First-principles data

rVV10 predicts that ZnPd2In [Fm-3m] has a near-Fermi-level density of states (DOS, window half-width ≈ 0.2 eV) of 0.389 states/eV per atom and a Fermi velocity averaged over the Fermi surface of 9.353 10⁵ m/s.

r2SCAN meta-GGA predicts that CaMn2P2 [P-3m1] (-1.5% uniaxial strain along [0001]) has a near-Fermi-level density of states (DOS, window half-width ≈ 0.2 eV) of 0.607 states/eV per atom, a spin polarisation of the electronic states near the Fermi level of -19.33 %, a largest atomic spin magnetic moment of 2.944 μ_B, an energy relative to the unstrained structure of 1.577 meV per atom and an axial stress under uniaxial loading (tensile positive) of -1.805 GPa. Measurements on unstrained CaMn2P2 (P-3m1) find an ordered moment of 4.2 μB (single crystal, for Mn, 6 K, single-crystal neutron diffraction).

HISS+SOC gives LaNiAl4Ge2 [R-3m] a near-Fermi-level density of states (DOS, window half-width ≈ 0.2 eV) of 0.158 states/eV per atom.

r2SCAN meta-GGA gives C40 niobium disilicide a near-Fermi-level density of states (DOS, window half-width ≈ 0.2 eV) of 0.352 states/eV per atom.

DFT (PBEsol) gives Ta5Mn [P4/mmm] a near-Fermi-level density of states (DOS, window half-width ≈ 0.2 eV) of 0.867 states/eV per atom, a Hill-averaged shear modulus GH of 76.58 GPa, a VRH-averaged elastic modulus E of 205.9 GPa, an elastic stiffness constant C11 of 336.5 GPa, an elastic stiffness constant C12 of 159.2 GPa and an elastic stiffness constant C13 of 171.8 GPa.

r2SCAN meta-GGA predicts that Mo2CoB2 [Immm] has a near-Fermi-level density of states (DOS, window half-width ≈ 0.2 eV) of 0.520 states/eV per atom.

DFT-LDA predicts that MnCoPtNi [Pmmm] (-1.5% biaxial strain in the (001) plane) has a near-Fermi-level density of states (DOS, window half-width ≈ 0.2 eV) of 1.430 states/eV per atom, a Fermi velocity averaged over the Fermi surface of 2.328 10⁵ m/s, a spin polarisation of the electronic states near the Fermi level of 12.85 % and a largest atomic spin magnetic moment of 3.036 μ_B.

HSE06 hybrid DFT predicts that CaMgGa3 [I-4m2] has a near-Fermi-level density of states (DOS, window half-width ≈ 0.2 eV) of 0.199 states/eV per atom, a Hill-averaged shear modulus GH of 41.31 GPa, a VRH-averaged elastic modulus E of 98.40 GPa, an elastic stiffness constant C11 of 99.52 GPa, an elastic stiffness constant C12 of 30.72 GPa and an elastic stiffness constant C13 of 21.78 GPa.

DFT (PBEsol) predicts that TiAuIn2 [P4/mmm] has a near-Fermi-level density of states (DOS, window half-width ≈ 0.2 eV) of 0.546 states/eV per atom, a Fermi velocity averaged over the Fermi surface of 4.341 10⁵ m/s, a Hill-averaged shear modulus GH of 46.60 GPa, a VRH-averaged elastic modulus E of 122.8 GPa, an elastic stiffness constant C11 of 162.6 GPa and an elastic stiffness constant C12 of 86.42 GPa.

r²SCAN+SOC gives Pd2Tl3 [P-3m1] (-2.4% biaxial strain in the (10-10) plane) a near-Fermi-level density of states (DOS, window half-width ≈ 0.2 eV) of 0.281 states/eV per atom.

optB86b-vdW gives MgHfPtZn [F-43m] (-0.75% biaxial strain in the (001) plane) a near-Fermi-level density of states (DOS, window half-width ≈ 0.2 eV) of 0.458 states/eV per atom, a Fermi velocity averaged over the Fermi surface of 4.323 10⁵ m/s, an energy relative to the unstrained structure of 0.558 meV per atom and an average of the two in-plane principal stresses (tension taken as positive) of -0.713 GPa.

AM05 predicts that Ta4W [R-3m] has a near-Fermi-level density of states (DOS, window half-width ≈ 0.2 eV) of 1.087 states/eV per atom.

PBEsol+SOC gives VSeTe [P3m1] a near-Fermi-level density of states (DOS, window half-width ≈ 0.2 eV) of 0.766 states/eV per atom, a largest atomic spin magnetic moment of 1.061 μ_B and a largest magnitude of the atomic orbital moment μL of 0.006 μ_B.

r²SCAN+SOC gives MoAu2Cu [P4/mmm] a near-Fermi-level density of states (DOS, window half-width ≈ 0.2 eV) of 0.634 states/eV per atom.

DFT-LDA predicts that CoNiAl2 [P4/mmm] (on the lattice of CoNiZn2) has a near-Fermi-level density of states (DOS, window half-width ≈ 0.2 eV) of 0.361 states/eV per atom and a Fermi velocity averaged over the Fermi surface of 5.388 10⁵ m/s.

r²SCAN+rVV10 gives Si2C (disilicon carbide) [I-4m2] a near-Fermi-level density of states (DOS, window half-width ≈ 0.2 eV) of 0.116 states/eV per atom.